DFT results

two-layer pseudowollastonite (CaO3Si)
functional: evGW0@r²SCAN
calculated smallest direct gap: 7.644 eV

Au5Ir2 (space group C2/m)
functional: r2SCAN meta-GGA
volume: 17 Å³/atom

CsRb3K2As2 (space group P3m1)
functional: GGA-PBEsol
density of states within about 0.2 eV of the Fermi level: 0.507 states/eV per atom

AlAsGa2Sb2 (space group P3m1)
functional: GGA-PBEsol
elastic Debye temperature: 278.4 K

zinc-blende SiGe (space group F-43m)
functional: HSE12s
calculated band gap: 1.1 eV
experiment: Si0.5Ge0.5 (alloy, amorphous): optical gap 1.45 eV (film, hydrogenated a-Si,Ge:H, about 50 at.% Ge, glow discharge, Tauc plot)

AlGaO3 (space group R32)
functional: DD-PBE0
calculated band gap: 7.1 eV
experiment: AlGaO3 (alloy, R-3c): band gap 6.45 eV (film, XPS energy-loss onset)

Pt2SiSnTi2 (space group P-4m2)
functional: HSE06 hybrid DFT
formation energy: -1.0 eV/atom

Ag2AuRbS2 (space group C2/m), +1.6% biaxial strain parallel to (010), zero out-of-plane strain
functional: DFT-LDA
calculated band gap: 1.6 eV

Al2As4BGa (space group Pmm2)
functional: r²SCAN+rVV10
formation energy: -0.3 eV/atom

LuO6TaZr (space group P4_2nm)
functional: AM05
calculated band gap: 3.3 eV

NaZn2AlTe4 (space group I-42m)
functional: PET-OMat-S (machine-learned potential)
bulk modulus: 34 GPa

Cs3F6Sb (space group R3)
functional: GGA-PBEsol
remark: doubtful
hole mass (harmonic mean over directions): 4.005 m_e

AgGaMgRh (space group F-43m)
functional: DFT-LDA
formation energy: -0.4 eV/atom

Mg4SnSiO8 (space group I-4)
functional: r²SCAN+D3(BJ)-ATM
volume: 12 Å³/atom

As2CaLaPd2 (space group P-3m1), uniaxially strained by +3.6% along [11-20], zero transverse strain
functional: OFR2
density of states within about 0.2 eV of the Fermi level: 0.354 states/eV per atom

HfIrLiSn (space group F-43m)
functional: PET-OMAD-S (machine-learned potential)
formation energy: -0.7 eV/atom

AsGaSZn (space group R3m), under biaxial strain of +1.5% in the (0001) plane
functional: DD-RSH-CAM
calculated band gap: 2.0 eV

Ba8OP4S (space group C2/m)
functional: SG4
volume: 33 Å³/atom

SSe5Sn3 (space group R3)
functional: r²SCAN+D3(BJ)
lowest optical phonon at the zone centre (negative if imaginary): 64.17 cm⁻¹

wurtzite InP (space group P6_3mc), under biaxial strain of -4.5% in the (10-10) plane
functional: GGA-PBEsol
energy relative to the unstrained cell: 42.34 meV/atom
mean in-plane stress, positive in tension: -5.972 GPa

AlGaTiZn (space group Pmmm)
functional: AM05
formation energy: -0.4 eV/atom

BaO6RhSi (space group P312)
functional: HSE06 hybrid DFT
net magnetic moment: 0.3 μB/atom

HgSeSnTe (space group Pmc2_1)
functional: optB86b-vdW
formation energy: -0.2 eV/atom

Mg2Si (space group Fm-3m)
functional: HSE06 hybrid DFT
calculated band gap: 0.6 eV
experiment: band gap 0.78 eV (optical indirect gap)

Fr2ZnF5 (space group P4/mmm), -2% uniaxial strain along [110]
functional: HSE06 hybrid DFT
calculated band gap: 0.0 eV

F6In2MnZn (space group Fm-3m)
functional: GGA-PBEsol
bulk modulus: 79 GPa

GeSi3 (space group P-4m2), +1.5% biaxial strain in the (001) plane, other dimensions held
functional: rSCAN
energy relative to the unstrained cell: 6.111 meV/atom
mean in-plane stress, positive in tension: 3.049 GPa

AgAlNi2O4 (space group I-42m), under biaxial strain of +1.2% in the (110) plane
functional: r2SCAN meta-GGA
lattice constant a: 4.861 Å
lattice constant c: 7.891 Å
density: 5.636 g/cm³
mean distance to the nearest neighbour: 1.871 Å
shortest distance from Ag to its first shell of neighbours: 2.305 Å
longest distance from Ag to its first shell of neighbours: 2.330 Å

AlAsGa3NSb2 (space group Pm)
functional: HSE06 hybrid DFT
formation energy: -0.2 eV/atom

powellite (CaMoO4), under biaxial strain of -1% in the (001) plane
functional: GGA-PBEsol
lowest optical phonon at the zone centre (negative if imaginary): 99.71 cm⁻¹
mean electronic relative permittivity: 4.111
long-wavelength refractive index (mean over directions): 2.027
birefringence (extraordinary less ordinary index): 0.016
experiment: unstrained CaMoO4 (I41/a): refractive index 1.97; unstrained CaMoO4 (powellite, I41/a): size of the birefringence 0.011 (at 589 nm)

CSnZr2 (space group R-3m)
functional: HSE06 hybrid DFT
calculated band gap: 0.0 eV

GaIn3Mg2Pd6 (space group Cmmm)
functional: HSE12s
calculated band gap: 0.0 eV